DFT results

- manganese dioxide in Pbca: r²SCAN, at 300 K with vibrations vibrationally corrected r²SCAN volume at room temperature 9.64 Å3/atom; vs experiment: MnO2 (P42/mnm): volume 9.25 Å³/atom (diffraction)
- PaLuO4 in I41/amd: r²SCAN, at 300 K with vibrations vibrationally corrected r²SCAN volume at room temperature 12.69 Å3/atom
- ZnCs2Te2 in P42/mcm: r²SCAN+rVV10, at 300 K with vibrations vibrationally corrected r²SCAN volume at room temperature 42.47 Å3/atom
- GaMn4Se8 in F-43m: r²SCAN, at 300 K with vibrations vibrationally corrected r²SCAN volume at room temperature 22.44 Å3/atom
- LuAP perovskite: r²SCAN, at 300 K with vibrations vibrationally corrected r²SCAN volume at room temperature 10.03 Å3/atom
- Y3ReO7 in C2221: r²SCAN, at 300 K with vibrations vibrationally corrected r²SCAN volume at room temperature 13.24 Å3/atom
- LaK2Sb3O10 in P23: r²SCAN, at 300 K with vibrations vibrationally corrected r²SCAN volume at room temperature 14.20 Å3/atom
- Mo2BeLi2Si3N8 in P63/mmc: r²SCAN+rVV10, at 300 K with vibrations vibrationally corrected r²SCAN volume at room temperature 9.21 Å3/atom
- MgLi2Cl4 in Fd-3m: r²SCAN+rVV10, at 300 K with vibrations vibrationally corrected r²SCAN volume at room temperature 20.71 Å3/atom